Computed values

At the SevenNet-0 (machine-learned potential) level, tetragonal LiTaO3 in P4/mbm, no. 127 shows an average volume per atom of 12 Å³/atom. As measured, LiTaO3 (R3c) has a volume of 10.57 Å³/atom (293 K, diffraction).

According to MACE-MPA-0 (machine-learned potential), trigonal GaAlNSb in P3m1, no. 156 has an average volume per atom of 18 Å³/atom.

According to PBEsol, tetragonal BaCuGaP2 in I-4m2, no. 119 (-1% uniaxial strain along [100]) has an average volume per atom of 20 Å³/atom.

At the r2SCAN level, MnCuSb in F-43m (remark: not the ground state) shows an average volume per atom of 19 Å³/atom.

At the r2SCAN level, tetragonal CoRuGeSi in P4mm, no. 99 (-2% biaxial strain in the (110) plane) shows an average volume per atom of 12 Å³/atom.

According to r2SCAN+rVV10, SiSSe in P3m1 has an average volume per atom of 20 Å³/atom.

According to PBE, hexagonal Co2NiAs3 in P6_3/mcm, no. 193 has an average volume per atom of 14 Å³/atom.

At the r2SCAN level, trigonal Hf6CN5 in P-3m1, no. 164 (+0.5% uniaxial strain along [1-100]) shows an average volume per atom of 12 Å³/atom.